La3NbO7 (Cmcm): theory against experiment

Poisson's ratio. Calculations give 0.27 with r2SCAN. Experiment gives 0.267 (polycrystal, 97.3% dense, ultrasonic pulse-echo).

Volume. Calculations give 15.18 Å³/atom with PBE, 15.43 Å³/atom with B3LYP, 14.86 Å³/atom with r2SCAN+D3(BJ)-ATM, 15.26 Å³/atom with SevenNet-0 (machine-learned potential), 14.89 Å³/atom with MACE-MPA-0+D3(BJ) (machine-learned potential), 14.76 Å³/atom with SCAN+rVV10, 14.22 Å³/atom with LDA, 15.28 Å³/atom with SevenNet-l3i5 (machine-learned potential), 15.27 Å³/atom with PET-OMat-S (machine-learned potential), 14.94 Å³/atom with r2SCAN, 14.9 Å³/atom with SevenNet-0+D3(BJ) (machine-learned potential), 15.23 Å³/atom with MACE-MPA-0 (machine-learned potential), 14.6 Å³/atom with PBEsol and 14.9 Å³/atom with HSE06. In the lab it is 15.01 Å³/atom (diffraction).